First-principles data

GFN1-xTB (tight binding) run on AlB5N6 (#189) finished: volume per atom = 10 A^3/atom
EAM (force field) run on face-centered cubic Au, 12 GPa finished: volume per atom = 17 A^3/atom [experimental value: Au (Fm-3m) at ambient pressure: volume = 16.88 Å³/atom (293 K, diffraction)]
DFT (PBEsol) run on Cd2SSe, 2D sheet finished: computed direct band gap = 1.718 eV
r2SCAN meta-GGA run on Ba2ZrTiO6 (P4/mmm), +1% biaxial strain in the (110) plane finished: strain energy per atom = 2.619 meV per atom, direction-averaged in-plane stress σ_ip (positive for tension) = 3.350 GPa
DFT (PBEsol) run on Bi2In3Sb (#25), biaxially strained by -2% in the (001) plane finished: volume per atom = 28 A^3/atom
DFT (PBEsol) run on 3C-AlN finished: Voigt–Reuss–Hill shear modulus = 119.0 GPa, Young's modulus (Voigt–Reuss–Hill average) = 298.3 GPa, elastic stiffness coefficient c11 = 287.5 GPa, elastic stiffness coefficient c12 = 158.6 GPa, elastic stiffness coefficient c44 = 179.2 GPa [experimental value: AlN (P63mc): shear modulus = 130.8 GPa, Young's modulus = 340 GPa (98% AlN ceramic)]
DFT (PBEsol) run on HfWV2O8 (Cmm2) finished: volume per atom = 11 A^3/atom
PET-OMat-S (machine-learned potential) run on Pt3Ga3BC (Amm2) finished: volume per atom = 16 A^3/atom
PET-OMAD-S (machine-learned potential) run on double perovskite Ba2BiO6Y (#225) (remark: without LO-TO splitting) finished: highest-frequency Γ mode without LO–TO splitting = 695 cm⁻¹
DFT (PBE) run on CuPt-ordered GaInP2, -3.6% (10-10) biaxial strain, out-of-plane dimension fixed finished: strain energy per atom = 34.41 meV per atom, direction-averaged in-plane stress σ_ip (positive for tension) = -6.906 GPa
DFT (PBE) run on rock-salt InN (Fm-3m), on the lattice of HfN (remark: doubtful) finished: compression modulus = 250 GPa [experimental value: unstrained InN (rocksalt, Fm-3m): bulk modulus = 170 GPa]
DFT (PBEsol) run on B2 CoTi (Pm-3m) (remark: doubtful) finished: degree of spin polarisation around E_F = 18.96 %
PBE+D3(BJ) run on MoReS8W2 (#44), under uniaxial strain of -2.4% in the [100] direction finished: volume per atom = 17 A^3/atom
DFT (PBE) run on Fe9LaSi4 (#140) finished: volume per atom = 13 A^3/atom
Stillinger-Weber (force field) run on SSe6Zn7 (#44), under uniaxial strain of -1.2% in the [100] direction finished: strain energy per atom = 0.755 meV per atom, uniaxial stress (tension positive) = -0.904 GPa
DFT (PBEsol) run on Ba3Nb2O9Sn (#164), sheared by +0.75% between the [11-20] and [1-100] axes (remark: doubtful) finished: average electron effective mass = 1.17 m₀